First-principles data

Compound, Space group, Functional, Remark, Result, measured
FeBe, P63/mmc, r²SCAN, -, largest atomic moment 2.73 μB; magnetisation 0.00 T; size of the spin polarisation at Fermi level 0.0 %; lead of parallel spins over the best other order -11 meV per magnetic atom, -
CuCrF6, No. 13, r²SCAN+U, -, largest atomic moment 2.22 μB; magnetisation 0.00 T; lead of parallel spins over the best other order -126 meV per magnetic atom, -
CaLuCrO4, No. 7, r²SCAN+U, -, largest atomic moment 2.37 μB; magnetisation 0.00 T; lead of parallel spins over the best other order -23.9 meV per magnetic atom, -
cubic BaFeO3, -, r²SCAN+U, -, largest atomic moment 3.60 μB; magnetisation 0.75 T; size of the spin polarisation at Fermi level 63 %; lead of parallel spins over the best other order 30 meV per magnetic atom, "saturation moment per atom 0.7 μB (cubic perovskite, powder, in a saturating field, magnetisation)"
FeTi2VO7, P-1, r²SCAN+U, the magnetic order is undecided, largest atomic moment 3.85 μB; magnetisation 0.00 T; lead of parallel spins over the best other order -75 meV per magnetic atom, -
FeF3, No. 47, r²SCAN+U, -, largest atomic moment 4.09 μB; magnetisation 0.00 T; lead of parallel spins over the best other order -138 meV per magnetic atom, "FeF3 (R-3c): saturation magnetisation 0.004 T (300 K); FeF3 (pyrochlore, Fd-3m): ordered moment 3.32 μB (for Fe, neutron diffraction)"
YbOCl, No. 129, r²SCAN+rVV10, the magnetic order is undecided, largest atomic moment 0.91 μB; magnetisation 0.00 T; lead of parallel spins over the best other order -1 meV per magnetic atom, "YbOCl (layered trigonal R-3m): saturation moment per atom 0.5333 μB (single crystal, in a saturating field, along c, 1.8 K, vibrating sample magnetometry)"
Cs2CrTiCl6, No. 14, r²SCAN+U, the magnetic order is undecided, largest atomic moment 3.42 μB; magnetisation 0.08 T; lead of parallel spins over the best other order -105 meV per magnetic atom, -
AgPdMoCl6, No. 18, r²SCAN+U+rVV10, -, largest atomic moment 2.06 μB; magnetisation 0.00 T, -
KAgO2, No. 123, r²SCAN, the magnetic order is undecided, largest atomic moment 0.23 μB; magnetisation 0.10 T; size of the spin polarisation at Fermi level 67 %; lead of parallel spins over the best other order 1.1 meV per magnetic atom, -
Mg2VO3, No. 12, r²SCAN, -, largest atomic moment 2.13 μB; magnetisation 0.00 T; lead of parallel spins over the best other order -260 meV per magnetic atom, -
YFe5, No. 191, PBE, -, largest atomic moment 2.10 μB; magnetisation 1.31 T; size of the spin polarisation at Fermi level 17 %; lead of parallel spins over the best other order 63 meV per magnetic atom, -
CrSeI, No. 59, r²SCAN, the magnetic order is undecided, largest atomic moment 2.95 μB; magnetisation 0.40 T; lead of parallel spins over the best other order 0.2 meV per magnetic atom, -
La3CoN5, No. 140, r²SCAN, -, largest atomic moment 0.44 μB; magnetisation 0.09 T; size of the spin polarisation at Fermi level 79 %; lead of parallel spins over the best other order 7.9 meV per magnetic atom, -
RbMo2Br4Cl3, No. 13, r²SCAN+rVV10, -, largest atomic moment 1.72 μB; magnetisation 0.00 T, -
LaMn3Cr4O12, No. 1, r²SCAN+U, the magnetic order is undecided, largest atomic moment 3.36 μB; magnetisation 0.00 T, -
CoOsSbO6, No. 102, r²SCAN, -, largest atomic moment 2.57 μB; magnetisation 0.10 T; size of the spin polarisation at Fermi level 46 %; lead of parallel spins over the best other order -77 meV per magnetic atom, -
Na2CuHgF7, No. 74, r²SCAN, -, largest atomic moment 1.17 μB; magnetisation 0.00 T; lead of parallel spins over the best other order -120 meV per magnetic atom, -
Cu7O6, No. 166, r²SCAN, -, largest atomic moment 0.92 μB; magnetisation 0.00 T; lead of parallel spins over the best other order -7 meV per magnetic atom, -
Ni8Te3, No. 164, r²SCAN+rVV10, the magnetic order is undecided, largest atomic moment 0.07 μB; magnetisation 0.03 T; size of the spin polarisation at Fermi level 5 %; lead of parallel spins over the best other order 0.2 meV per magnetic atom, -
VNiSi, No. 62, r²SCAN, -, largest atomic moment 1.33 μB; magnetisation 0.00 T; size of the spin polarisation at Fermi level 0.0 %; lead of parallel spins over the best other order -40 meV per magnetic atom, -
Mn2WF7, No. 2, r²SCAN+U, -, largest atomic moment 4.08 μB; magnetisation 0.00 T; lead of parallel spins over the best other order -15 meV per magnetic atom, -
BeCoCl4, No. 82, r²SCAN+U, the magnetic order is undecided, largest atomic moment 2.60 μB; magnetisation 0.25 T; lead of parallel spins over the best other order 0.0 meV per magnetic atom, -
MnRhPtZn, No. 216, r²SCAN, -, largest atomic moment 3.93 μB; magnetisation 0.00 T; size of the spin polarisation at Fermi level 0.0 %; lead of parallel spins over the best other order -7.2 meV per magnetic atom, -